DFT results

## Sn4AgAuPd4 in Pm
DFT (PBE) results
remark: doubtful: it includes the strain energy of another functional's geometry
heat of formation: -0.36 eV/atom

## ilmenite-type KSbO3
PBEsol+D3 results
remark: doubtful: it includes the strain energy of another functional's geometry
heat of formation: -1.65 eV/atom

## NiTiSi in F-43m
MACE-MPA-0 (machine-learned potential) results
heat of formation: -0.71 eV/atom

## NbKO3 in R-3
DFT (PBEsol) results
remark: doubtful: it includes the strain energy of another functional's geometry
heat of formation: -2.57 eV/atom
measured: NbKO3 (orthorhombic perovskite, Amm2): formation enthalpy = -1336 kJ/mol (powder, 298 K, oxide melt solution calorimetry with thermochemical cycle)

## TiSiC2 in P3m1
DFT (PBEsol) results
heat of formation: -0.11 eV/atom

## SnRbCsF6 in P3m1
DFT (PBE) results
remark: doubtful: it includes the strain energy of another functional's geometry
heat of formation: -2.74 eV/atom

## MgBe2B2O6 in Pnnm
MACE-MPA-0 (machine-learned potential) results
heat of formation: -2.50 eV/atom

## InSbSe3 in R3m
PBE+D3(BJ) results
heat of formation: -0.39 eV/atom

## Pt3Se2S4, sheet
PW91 results
remark: doubtful: it includes the strain energy of another functional's geometry
heat of formation: -0.38 eV/atom

## GaSc3Zn2O8 in R-3m
r²SCAN+D3(BJ) results
heat of formation: -2.90 eV/atom

## Sc2YN3 in Immm
revPBE results
remark: doubtful: it includes the strain energy of another functional's geometry
heat of formation: -1.88 eV/atom

## Ba2SnPbZr4O12 in Amm2
WC results
remark: doubtful: it includes the strain energy of another functional's geometry
heat of formation: -2.95 eV/atom

## Ni2Zr4N in Fd-3m
DFT (PBEsol) results
heat of formation: -0.87 eV/atom

## Cd3Mg3S3Te2Se in P31m
PET-MAD-S 1.6 (machine-learned potential) results
heat of formation: -1.03 eV/atom

## AlScO3 in R32
SevenNet-l3i5 (machine-learned potential) results
heat of formation: -3.19 eV/atom

## ordered In0.5Ga0.25Al0.25P in Cm
PET-MAD-S 1.6 (machine-learned potential) results
heat of formation: -0.49 eV/atom

## Zr2TiN3 in Immm
SCAN results
remark: doubtful: it includes the strain energy of another functional's geometry
heat of formation: -1.94 eV/atom

## Ni2PtFe in Pmmm
DFT (PBE) results
heat of formation: -0.10 eV/atom

## Sn2Cu3Ni3 in Pm
WC results
remark: doubtful: it includes the strain energy of another functional's geometry
heat of formation: -0.07 eV/atom

## ordered GdBi2O4I0.5Cl0.5 in I4/mmm
DFT (PBEsol) results
heat of formation: -2.06 eV/atom

## ZrSnS4 in C2/m, sheet, 1 layer
PBE+D2 results
remark: doubtful: it includes the strain energy of another functional's geometry
heat of formation: -0.90 eV/atom

## Na3AsSe3 in P2_13
DFT (PBEsol) results
heat of formation: -0.77 eV/atom

## Al7Ga in Fm-3m
rVV10 results
remark: doubtful: it includes the strain energy of another functional's geometry
heat of formation: 0.03 eV/atom

## RuNiGe2 in Pmn21
DFT (PBEsol) results
heat of formation: -0.34 eV/atom